{"compound": "SnAlBa2As", "space_group": "P2_1/m, #11", "method": "ωB97X", "calculated direct gap Eg,dir [eV]": 4.810}
{"compound": "InCs2Sb", "space_group": "P2_1/m, #11", "system": "+1% strain applied along the [010] axis", "method": "HSE06", "calculated direct gap Eg,dir [eV]": 0.797, "harmonic average of the effective mass of holes over crystal directions [m_e]": 1.281, "E_strained − E_unstrained [meV per atom]": 0.414, "σ (uniaxial, tension positive) [GPa]": 0.260}
{"compound": "ε-indium(II) selenide", "system": "+2.4% strain applied along the [11-20] axis", "method": "HSE12s", "calculated direct gap Eg,dir [eV]": 1.076, "expt.": "unstrained InSe (P-6m2): band gap 1.31 eV (4 K, near-band-edge photoluminescence peak)"}
{"compound": "cadmium orthogermanate", "space_group": "I4/mmm, #139", "method": "PBEsol", "calculated direct gap Eg,dir [eV]": 1.391}